Computed values

| formula | space group | system | functional | remark | result | experiment |
|---|---|---|---|---|---|---|
| Ti2Cu4Ni2B | I4/mmm | - | rMS-RPBEl | doubtful: it includes the strain energy of another functional's geometry | energy of formation -0.03 eV per atom | - |
| hafnium triselenide (HfSe3) | P21/m, #11 | -0.75% uniaxial deformation along [010] | r2SCAN+D3(BJ) | - | lattice constant a 5.404 Å; lattice constant b 3.696 Å; lattice constant c 9.480 Å; density 7.350 g/cm³; mean distance to the nearest neighbour 2.529 Å; shortest distance from Hf to its first shell of neighbours 2.702 Å | HfSe3 (P21/m): a = 5.379 Å (295 K, powder X-ray diffraction, on the paper's own axes) |